DFT results

## Y₃Ga₂Al₂N₇ in R3m, rhombohedral
PBEsol results
electron effective mass: 0.31 mₑ

## SeO₂ (selenium dioxide) in P2₁2₁2₁, orthorhombic
rev-vdW-DF2 results
electron effective mass: 0.85 mₑ

## SiH₂Br₂ in C2/c, monoclinic, at 4 gigapascals
rVV10 results
electron effective mass: 0.46 mₑ

## Cs2PtF6 in P-3m1
PBEsol results
electron effective mass: 3.36 mₑ

## KAlSe2 in C2/c, on the lattice of KFeSe2
PBEsol results
electron effective mass: 0.57 mₑ

## In₄GaAlN₆ in P3, trigonal
PBEsol results
electron effective mass: 0.07 mₑ

## H₃Te₂ in P1, triclinic
r2SCAN+D3(BJ) results
electron effective mass: 0.45 mₑ

## CaAg2SnSe4 in I-42m
HSE06 results
electron effective mass: 0.19 mₑ

## C20H16Br2 in P-1, -1.5% biaxial strain in the (001) plane
HISS results
electron effective mass: 1.56 mₑ

## Mg₂Zn₃Se₂O₃ in P1, triclinic, fixed Mg₂Zn₃S₂O₃ cell
r2SCAN results
electron effective mass: 0.21 mₑ

## N (nitrogen) in P6₃/mmc, hexagonal
TASK results
remark: doubtful: the differences between the cells may be largely numerical noise or rounding
electron effective mass: 2.89 mₑ

## Zr4Fe2Pt2SbAs3 in C2
PBEsol results
electron effective mass: 0.52 mₑ

## MgCd₄Zn₂Te₇ in Imm2, orthorhombic
PBEsol results
electron effective mass: 0.08 mₑ

## In4SiGeS10 in P1
HSE06 results
electron effective mass: 0.33 mₑ

## Cs₂AuAs in Cmcm, orthorhombic
PBEsol results
electron effective mass: 0.38 mₑ

## InLiO₂ in P6₃/mmc, hexagonal
AM05 results
electron effective mass: 0.32 mₑ

## Li2MgSnTe4 in I-4
BEEF-vdW results
remark: doubtful
electron effective mass: 0.46 mₑ

## Cu₂MnSiS₃Se in Cm, monoclinic
r2SCAN results
electron effective mass: 1.73 mₑ

## wurtzite cadmium telluride, applied [112̄0]–[11̄00] shear of +2.4%
LDA results
electron effective mass: 0.06 mₑ
measured: unstrained CdTe (zincblende, F-43m): electron mass = 0.1 m_e

## Cs₂PbCl₂At₂ in I4/mmm, tetragonal
TASK results
electron effective mass: 0.38 mₑ

## InTaO₄ (indium tantalate) in Cmcm, orthorhombic
TPSS results
electron effective mass: 0.59 mₑ

## ScAgCr₂O₈ in I4̄m2, tetragonal, at 8 gigapascals
PBEsol results
electron effective mass: 1.22 mₑ

## wurtzite zinc selenide
HISS results
electron effective mass: 0.15 mₑ
measured: ZnSe (F-43m): electron mass = 0.13 m_e

## KAuS₂ in Cmcm, orthorhombic, fixed RbAuS₂ cell
r2SCAN results
electron effective mass: 0.58 mₑ